## tetragonal FePd2Rh (I-4m2, No. 119)
HISS results
calculated energy band gap: 0.0 eV

## orthorhombic Pd2B (Pnnm, No. 58), at p = 4 GPa
DFT (r2SCAN) results
length of lattice vector a: 4.680 angstrom
unit-cell edge length b: 5.109 angstrom
unit-cell edge length c: 3.131 angstrom
calculated density: 9.921 g/cc
mean nearest-neighbour distance: 2.101 angstrom
average distance from the Pd site to its 3 nearest neighbors: 2.108 angstrom
lab value: Pd2B (Pnnm): a = 4.692, b = 5.127, c = 3.11 Å (diffraction, on the paper's own axes); Pd2B (orthorhombic, Pnnm) at ambient pressure: density = 9.93 g/cm³ (theoretical density)

## monoclinic SnBiSbTe4 (P2_1/m, No. 11)
mTASK results
harmonic mean of the directional hole effective masses: 0.144 m₀

## tetragonal Mg2InO4 (I4/mmm, No. 139)
DFT (PBEsol) results
formation energy per atom: -1.5 eV atom⁻¹

## rhombohedral Sr4RhAg3 (R-3m, No. 166)
PET-MAD-S 1.6 (machine-learned potential) results
formation energy per atom: -0.2 eV atom⁻¹

## CO2 (P42/mnm), started as P42/mnm
HSE06+D3 results
calculated density: 1.613 g/cc
mean nearest-neighbour distance: 1.162 angstrom
length of lattice vector a: 4.341 angstrom
unit-cell edge length c: 4.807 angstrom
shortest C–X distance (X any atom): 1.162 angstrom
lab value: CO2 (solid, Pa-3): density = 1.56 g/cm³ (solid)

## PbCu3O2Se2 (Fmm2)
hybrid DFT (HSE06) results
electronic density of states near the Fermi level (within about 0.2 eV): 0.184 states/eV per atom

## tetragonal GdNiO2 (P4/mmm, No. 123), at p = 4 GPa
DFT (PBEsol) results
length of lattice vector a: 3.795 angstrom
unit-cell edge length c: 3.125 angstrom
calculated density: 9.147 g/cc
mean nearest-neighbour distance: 2.038 angstrom
shortest Ni nearest-neighbour distance: 1.898 angstrom
first-shell Ni bond distance (max.): 1.898 angstrom

## trigonal ScInCr2O8 (P-3m1, No. 164)
MS-PBEl results
formation energy per atom: -1.9 eV atom⁻¹

## Si6C5Sn (P3m1)
rev-vdW-DF2 results
electronic density of states near the Fermi level (within about 0.4 eV): 0.242 states/eV per atom

## hexagonal Pt2In (P6_3/mmc, No. 194), at p = 15 GPa
DFT (r2SCAN) results
length of lattice vector a: 4.456 angstrom
unit-cell edge length c: 5.518 angstrom
calculated density: 17.67 g/cc
mean nearest-neighbour distance: 2.635 angstrom
shortest In nearest-neighbour distance: 2.573 angstrom
first-shell In bond distance (max.): 2.919 angstrom

## tetragonal Ag8Ga (I4/mmm, No. 139)
OFR2 results
electronic density of states near the Fermi level (within about 0.2 eV): 0.304 states/eV per atom

## monoclinic CsTiSe2 (C2/c, No. 15), (100)-plane biaxial strain: -3%
B3LYP results
largest on-site spin moment: 0.886 Bohr magnetons

## tetragonal Ba4Ti3Se10 (I4/mmm, No. 139)
DFT (r2SCAN) results
calculated energy band gap: 0.0 eV

## Ir3WO8 (Immm)
DFT-LDA results
remark: doubtful: it includes the strain energy of another functional's geometry
formation energy per atom: -1.5 eV atom⁻¹

## orthorhombic CaPd6Bi (Amm2, No. 38)
vdW-DF3-opt2 results
remark: doubtful: it includes the strain energy of another functional's geometry
ΔE vs. P4/mmm order: -3.488 meV atom⁻¹

## C20H17N3O3 (P1), at 4 GPa
HSE06+D3 results
calculated direct band gap: 4.082 eV

## Cs2AuBi (Cmcm), -3% biaxial strain in the (100) plane
DFT (PBEsol) results
calculated energy band gap: 0.9 eV

## InB7P6As2 (P3m1), +1.6% biaxial strain in the (0001) plane
r2SCAN+D3(BJ) results
length of lattice vector a: 3.227 angstrom
unit-cell edge length c: 24.76 angstrom
calculated density: 3.912 g/cc
mean nearest-neighbour distance: 2.029 angstrom
shortest P nearest-neighbour distance: 1.948 angstrom
first-shell P bond distance (max.): 1.981 angstrom

## cubic FeIr3 (Pm-3m, No. 221), under uniaxial strain of +2.25% in the [110] direction, other dimensions fixed
DFT (r2SCAN) results
electronic density of states near the Fermi level (within about 0.4 eV): 0.925 states/eV per atom
largest on-site spin moment: 3.156 Bohr magnetons

## tetragonal NbCr4Mo5 (P4/mmm, No. 123)
PET-OMat-S (machine-learned potential) results
elastic constant C44: 75.87 GPa
ν (Hill average): 0.324
longitudinal acoustic velocity (polycrystalline average): 6.250 km s⁻¹
S-wave velocity of the polycrystalline material: 3.192 km s⁻¹
Debye temperature ΘD from the average sound velocity: 437.6 K

## trigonal SrCaAu2In2 (P-3m1, No. 164)
DFT-LDA results
remark: doubtful: it includes the strain energy of another functional's geometry
formation energy per atom: -0.7 eV atom⁻¹

## hexagonal ZrMn6GaGe5 (P-6m2, No. 187)
DFT (r2SCAN) results
electronic density of states near the Fermi level (within about 0.4 eV): 0.407 states/eV per atom
spin polarization ratio near the Fermi energy: -3.83 %
largest on-site spin moment: 2.353 Bohr magnetons

## MoRu5CoAl5 (I-4m2)
OFR2 results
electronic density of states near the Fermi level (within about 0.4 eV): 0.475 states/eV per atom

## RbLiZrF6 (P312)
PET-MAD-S 1.6 (machine-learned potential) results
elastic constant C44: 14.63 GPa
ν (Hill average): 0.300
longitudinal acoustic velocity (polycrystalline average): 3.771 km s⁻¹
S-wave velocity of the polycrystalline material: 2.015 km s⁻¹
Debye temperature ΘD from the average sound velocity: 260.1 K

## TaPtCoZn (F-43m)
PET-OMat-S (machine-learned potential) results
remark: not the ground state; without LO-TO splitting
ω_max(Γ): 181 cm^-1

## tetragonal ZnGaAlS4 (I-4, No. 82), (001)-plane biaxial strain: +1.2%
MACE-MPA-0 (machine-learned potential) results
mean atomic volume: 22 A^3/atom

## trigonal Ti2MoSe2Te4 (P3m1, No. 156)
r2SCAN+rVV10 results
formation energy per atom: -0.7 eV atom⁻¹

## Mn2Co4AlGe (R-3m)
DFT (r2SCAN) results
length of lattice vector a: 4.011 angstrom
unit-cell edge length c: 19.65 angstrom
calculated density: 8.100 g/cc
mean nearest-neighbour distance: 2.445 angstrom

## rhombohedral CoAu6 (R-3m, No. 166)
PET-OMat-S (machine-learned potential) results
remark: without LO-TO splitting
ω_max(Γ): 214 cm^-1

## monoclinic Fe2S3 (P2_1/m, No. 11)
DFT (PBEsol) results
formation energy per atom: -0.5 eV atom⁻¹

## monoclinic Ti2Sn3S5Se5 (Cm, No. 8), (001)-plane biaxial strain: +1.5%
r2SCAN+D3(BJ) results
first-shell Ti bond distance (max.): 2.737 angstrom
perpendicular strain ε⊥ along the (001) normal: -1.190 %